crystal & symmetry & case & experiment & functional & remark & result \\
\hline
orthorhombic SrPbBrCl3 & No. 25 & - & - & r²SCAN & - & calculated E_gap 3.50 eV \\
orthorhombic Ca4SSe3 & No. 65 & under biaxial strain of -3.6% in the (001) plane & - & PBEsol & - & lowest optical-branch frequency at the BZ center (negative for an imaginary mode) 80.64 cm^-1; mean high-frequency relative permittivity 5.871; static refractive index n(0) averaged over directions 2.423 \\
monoclinic AgAl5 & No. 12 & - & - & PBEsol & doubtful & orientationally averaged unscreened plasma frequency 9.134 eV; directionally averaged resistivity–mean free path product 7.076 10⁻¹⁶ Ω m² \\
CsK2Au3Br6 & C2/m & - & - & HSE06 & - & ΔEf -1.11 eV atom⁻¹ \\
monoclinic SrZnWO5 & No. 15 & - & - & PET-OMat-S (machine-learned potential) & without LO-TO splitting & highest phonon wavenumber at q = 0 (without LO–TO splitting) 879 cm^-1 \\
tetragonal Ag2CdSe4 & No. 88 & - & - & PBEsol & - & elastic modulus C33 100.2 GPa; elastic modulus C44 11.83 GPa; Poisson's ratio (Voigt–Reuss–Hill average) 0.399; vL (polycrystal) 3.243 km s⁻¹; polycrystalline transverse sound velocity 1.328 km s⁻¹; θD from the mean sound velocity 159.3 K \\
D022 NbPd3 & - & [110], [001] shear strain component = +5.4% & - & r²SCAN & - & lowest optical-branch frequency at the BZ center (negative for an imaginary mode) 135.1 cm^-1 \\
rhombohedral In3As2 & No. 166 & - & - & HSE12s & - & atomic volume 24.3 Å^3/atom \\
rhombohedral In3Al2As5 & No. 160 & P = 1 GPa & - & SevenNet-l3i5+D3(BJ) (machine-learned potential) & without LO-TO splitting & highest phonon wavenumber at q = 0 (without LO–TO splitting) 352 cm^-1 \\
rhombohedral LuAgSSe & No. 166 & under biaxial strain of +1.5% in the (11-20) plane & - & r²SCAN & - & static relative permittivity 22.5 \\
hexagonal Hf2Ta2Al3 & No. 191 & - & - & PBEsol & without LO-TO splitting & highest phonon wavenumber at q = 0 (without LO–TO splitting) 482 cm^-1 \\
CaCN2 & P63/mmc & - & CaCN2 (R-3m): highest zone-centre phonon 2031 cm⁻¹ (powder, IR absorption) & PBEsol & without LO-TO splitting & highest phonon wavenumber at q = 0 (without LO–TO splitting) 2197 cm^-1 \\